Within DFT-HSE06, HfWO5 [Pmc21] (on the lattice of TiWO5) is found to have a calculated smallest direct gap of 2.305 eV.
Ba2ZrTiO6 [P4/mmm] (under 4 GPa pressure) was studied in DFT-PBE, where its calculated smallest direct gap equals 2.071 eV.
Within DFT-HSE06, CdZn7O8 [Amm2] is found to have a calculated smallest direct gap of 2.109 eV.
In the lab, unstrained CdSnO3 (Pnma) shows an optical gap of 3.0 eV (at an unstated temperature). Within DFT-PBE, CdSnO3 [C2/m] (ε_biax = -3% in the (001) plane) is found to have a calculated smallest direct gap of 0.542 eV.